{"compound": "LaAu(010)", "space_group": "Cmcm", "system": "17.0 Å thick", "method": "vdW-DF", "E_surf [J m⁻²]": 0.95}
{"compound": "AlIn2GaTe3Se", "space_group": "Immm", "method": "SevenNet-l3i5 (machine-learned potential)", "remark": "doubtful: the cell and its end members may not have kept one structure", "enthalpy of mixing ΔH_mix from the Immm end members In3GaTe3Se and Al3GaTe3Se [meV/atom]": 14.35}
{"compound": "LaY3O6", "space_group": "P3m1", "method": "HSE06+D3(BJ)", "calculated min. direct gap [eV]": 5.864}
{"compound": "ScAlCl6", "space_group": "R-3", "method": "GGA-PBE", "a-axis length [angstrom]": 6.221, "cell length c [angstrom]": 16.65, "ρ [g/cc]": 2.542, "mean NN distance [angstrom]": 2.371, "average distance d_avg from Cl to the 2 nearest atoms [angstrom]": 2.433}
{"compound": "NbP (niobium phosphide)", "space_group": "I41md", "system": "(110)-oriented surface, 5.9 Å thick", "method": "GGA-PBEsol", "vacuum work function [eV]": 3.89}
{"compound": "In2SiGeO7", "space_group": "Cm", "method": "PBE+D3(BJ)", "remark": "doubtful: it includes the strain energy of another functional's geometry", "enthalpy of mixing ΔH_mix from the C2/m end members In2Ge2O7 and In2Si2O7 [meV/atom]": 4.386}
{"compound": "Nb2CN", "space_group": "R-3m", "method": "LDA", "calculated band gap [eV]": 0.00}
{"compound": "ordered Sc0.5Al0.5N", "space_group": "P4/mmm", "method": "GGA-PBE", "highest zone-center phonon frequency of the computed cell [cm^-1]": 618.5, "enthalpy of mixing ΔH_mix from the Fm-3m end members ScN and AlN [meV/atom]": 172.7}
{"compound": "Li2CO3 (lithium carbonate)", "space_group": "P21/m", "method": "GGA-PBEsol", "average distance d_avg from Li to the 3 nearest atoms [angstrom]": 1.930}
{"compound": "GeC5(11-20)", "space_group": "P3m1", "system": "6.9 Å thick", "method": "r²SCAN", "calculated band gap [eV]": 0.00}
{"compound": "alpha′-CoFe", "method": "GGA-PBE", "a-axis length [angstrom]": 2.848, "observed": "a = 2.856 Å"}
{"compound": "LiAg2Cd", "system": "slab cut parallel to the (110) plane, thickness t ≈ 9 Å", "method": "GGA-PBEsol", "a-axis length [angstrom]": 4.534, "lattice constant b [angstrom]": 6.426, "mean NN distance [angstrom]": 2.753, "geometric thickness (center to center of the outermost atoms) [angstrom]": 7.689}
{"compound": "ordered Ga0.25Al0.75N", "space_group": "Pm", "method": "LDA", "calculated largest energy gap near the Fermi level [eV]": 3.597, "calculated energy of the lowest unoccupied state relative to the highest occupied state [eV]": 3.597, "observed": "Ga0.25Al0.75N (alloy, wurtzite, P63mc): band gap = 5.25 eV (film, 300 K, deep-UV photoluminescence)"}
{"compound": "LaCrGe3", "space_group": "P63/mmc", "method": "optB88-vdW", "DOS near E_F (about ±0.4 eV) [states/eV per atom]": 0.397, "spin polarization P close to the Fermi level [%]": -20.31, "maximum local spin moment [Bohr magnetons]": 1.361, "observed": "ordered moment = 1.25 μB (hexagonal BaNiO3-type, for Cr)"}
{"compound": "ordered Si0.5Ge0.25Sn0.25", "space_group": "Pm", "system": "lead-on-tin substitution (Pb_Sn) (next to 3 Ge and 1 Si), 25% lead, +1.5% biaxial epitaxial strain on (010), i.e. {11-20} referred to the hexagonal parent cell", "method": "r²SCAN+rVV10", "calculated energy of the lowest unoccupied state relative to the highest occupied state [eV]": 0.000}
{"compound": "InTe (indium monotelluride)", "space_group": "R3m", "system": "ultrathin sheet, thickness of 2 layers", "method": "LDA", "calculated band gap [eV]": 0.80, "observed": "InTe (P63/mmc): band gap = 1.8 eV (film, 2 layers, scanning tunnelling spectroscopy)"}